Calculated properties

compound  space group  functional  V/N [Å³/atom]  lab value
Al3Cu2Rh  P-3m1  PBEsol  13.0  -
BiF3  P63/mmc  PET-OMAD-S (machine-learned potential)  12.8  BiF3 (Fm-3m): volume = 12.10 Å³/atom (295 K, diffraction)
Ge6PbSi5  P3m1  BEEF-vdW  23.7  -
SiSe2  C2/c  r²SCAN  26.1  SiSe2 (Ibam): volume = 28.28 Å³/atom (diffraction)